{"compound": "Li2AgVSe4", "space_group": "I-4", "method": "DFT (r2SCAN)", "electron eff. mass (ab plane) [mₑ]": 1.1, "c-axis electron effective mass [mₑ]": 1.3}
{"compound": "olivine-type CoPO₄", "method": "hybrid DFT (HSE06)", "theoretical minimum vertical gap between the valence and conduction bands [eV]": 2.94}
{"compound": "C10H4F2", "space_group": "P21/c", "method": "r2SCAN+rVV10", "V/N [Å^3/atom]": 10.7, "experiment": "volume = 11.49 Å³/atom (180 K, diffraction)"}
{"compound": "C₁₀H₁₆N₈O₃", "space_group": "I4₁", "method": "r2SCAN+rVV10", "E_above_hull [meV/atom]": 204, "cohesion energy [eV per atom]": 4.59, "crystal density [g/cm^3]": 1.56}